First-principles data

At the TPSS level, 1T-CrTe2 (P-3m1) (lattice fixed to that of NbTe2) shows a magnetic moment of 0.82 Bohr magnetons per atom. In the lab, unstrained CrTe2 (P-3m1) shows a saturation moment per atom of 0.5667 μB.

At the PBEsol level, MnPt3Ni4 (P4/mmm) (biaxial ε_∥ = -1%, (001) plane) (remark: not the ground state) shows a magnetic moment of 0.84 Bohr magnetons per atom.

At the HSE06 level, VPt2Se3Te3 (Cm) shows a magnetic moment of 0.21 Bohr magnetons per atom.

According to r²SCAN, Cu2Sb-type MnAlGe (P4/nmm) has a magnetic moment of 0.72 Bohr magnetons per atom. Experimentally, it has a saturation moment per atom of 0.567 μB (Cu2Sb type, spontaneous moment).

According to LDA, FeS (P-6m2) (pressure: 3 GPa) (remark: not the ground state) has a magnetic moment of 0.86 Bohr magnetons per atom.

According to r²SCAN, Cu4Ni2SiGeO10 (Cm) ([001] axis strained by +2.25%, remaining dimensions unchanged) (remark: doubtful: two programs disagree under PBEsol) has a magnetic moment of 0.44 Bohr magnetons per atom.

At the MN15-L level, Hf3VTe8 (R-3m) (remark: doubtful) shows a magnetic moment of 0.14 Bohr magnetons per atom.

According to PBEsol, NiAgPt5 (R3m) has a magnetic moment of 0.17 Bohr magnetons per atom.

According to r²SCAN, Co5PdAl6 (Cmmm) (under uniaxial strain of +1.5% in the [010] direction) has a magnetic moment of 0.20 Bohr magnetons per atom.

At the MS2 level, CoCl2 (P-3m1) shows a magnetic moment of 1.00 Bohr magnetons per atom.

At the r2SCAN+D3(BJ) level, VSeTe (P-3m1) (lattice fixed to that of MoSeTe) shows a magnetic moment of 0.34 Bohr magnetons per atom.

According to HSE06, MgAg2MnO4 (P2/m) (biaxially strained by -2.25% in the (001) plane, cell otherwise fixed) has a magnetic moment of 0.38 Bohr magnetons per atom.

According to HSE06+D3(BJ), V3Se4Te2 (P-6m2) has a magnetic moment of 0.36 Bohr magnetons per atom.

According to r²SCAN, FeCu2Au (R-3m) has a magnetic moment of 0.76 Bohr magnetons per atom.

At the PBEsol level, VCr2GaO6 (R3) (remark: not the ground state) shows a magnetic moment of 0.80 Bohr magnetons per atom.

According to rVV10, C10H12Br2CuN4O2 (P-1) (pressure: 1 GPa) has a magnetic moment of 0.03 Bohr magnetons per atom.